Simulation summary

crystal & symmetry & theory & remark & result & expt. \\
\hline
tetragonal PbTiO3 & P4mm & B3LYP & it relaxed far from the starting structure & unit cell dimension a 3.825 Å; c lattice constant 4.935 Å & a = 3.904, c = 4.152 Å (tetragonal perovskite, 300 K) \\
monoclinic double perovskite Sr$_{2}$YbNbO$_{6}$ & - & r²SCANh & - & unit cell dimension a 5.776 Å; cell length b 5.821 Å; c lattice constant 9.993 Å; β angle 125.08 degrees & a = 5.79, b = 5.817 Å (295 K, neutron powder diffraction, on the paper's own axes) \\
tetragonal BaLa$_{2}$ZnO$_{5}$ & #140 & r²SCAN+rVV10 & - & unit cell dimension a 6.875 Å; c lattice constant 11.543 Å & a = 6.909, c = 11.591 Å (diffraction) \\
orthorhombic GeS & Pnma & HSE06+D3 & D3 may have made this false & unit cell dimension a 10.632 Å; cell length b 3.616 Å; c lattice constant 4.417 Å & a = 10.44, b = 3.65, c = 4.3 Å (diffraction, on the paper's own axes) \\
body-centered cubic elemental potassium & - & HSEsol & - & unit cell dimension a 5.272 Å & a = 5.23 Å \\
FeB-type MnB & Pnma & GGA-PBE & - & unit cell dimension a 5.441 Å; cell length b 2.981 Å; c lattice constant 4.111 Å & a = 5.56, b = 2.977, c = 4.145 Å (diffraction, on the paper's own axes) \\
orthorhombic ErSi (erbium monosilicide) & #63 & revTPSS & - & unit cell dimension a 4.185 Å; cell length b 10.350 Å; c lattice constant 3.774 Å & a = 4.19, b = 10.35, c = 3.78 Å (diffraction, on the paper's own axes) \\
chromium aluminium carbide MAX phase & - & LAK & - & unit cell dimension a 2.866 Å; c lattice constant 13.328 Å & a = 2.86, c = 12.8 Å \\